Simulation summary

Q: What does DFT (PBEsol) give for rhombohedral LaY3O6 (space group R3)?
A: The lowest zone-center optical phonon frequency (negative if imaginary) is 129.4 cm-1, the one-third of the trace of the high-frequency dielectric tensor is 4.364, the polarization-averaged long-wavelength refractive index is 2.089 and the birefringence Δn (n_e − n_o) is -0.055.

Q: What does DFT (PBEsol) give for tetragonal Al6P3As2Sb (space group P-4m2)?
A: The lowest zone-center optical phonon frequency (negative if imaginary) is 56.04 cm-1.

Task: estimate the MS1 result for calcite-type InBO3 (space group R-3c).
Answer: mean atomic volume 10.7 Å³/atom
Experimentally, InBO3 (R-3c) has a volume of 10.36 Å³/atom (296 K, diffraction).

Q: What does DFT (PBEsol) give for orthorhombic La2OSe2 (space group Ibam) (remark: without LO-TO splitting)?
A: The highest Γ-point phonon frequency is 435 cm-1.

Task: estimate the DFT (PBEsol) result for cubic Ba3MgO (space group Pm-3m).
Answer: N(E) within ~0.4 eV of E_F 0.954 states/eV per atom

Q: What does hybrid DFT (HSE06) give for L12 ZnPt3 (with the lattice vectors of MnPt3)?
A: The calculated bandgap is 0.00 eV.

Task: estimate the DFT (r2SCAN) result for trigonal Al6PAs2Sb3 (space group P3m1).
Answer: orientationally averaged effective hole mass (harmonic average) 0.294 m_e

Task: estimate the DFT (r2SCAN) result for monoclinic Ca3In2As4 (space group C2/m).
Answer: mean atomic volume 28.0 Å³/atom

Task: estimate the MS2 result for Sc2SiAl (space group Pmma) (on the lattice of Sc2GaAl).
Answer: N(E) within ~0.2 eV of E_F 0.743 states/eV per atom

Q: What does PET-OMat-S (machine-learned potential) give for tetragonal La3ZnN (space group P4/mmm)?
A: The bulk modulus K is 53 GPa.

Q: What does PET-OMAD-S (machine-learned potential) give for orthorhombic LuSbO4 (space group Cmmm)?
A: The lowest zone-center optical phonon frequency (negative if imaginary) is -49.88 cm-1.

Task: estimate the PET-MAD-S 1.6+D3(BJ) (machine-learned potential) result for Cs2GeF2Cl4 (space group I4/mmm).
Answer: mean atomic volume 27.3 Å³/atom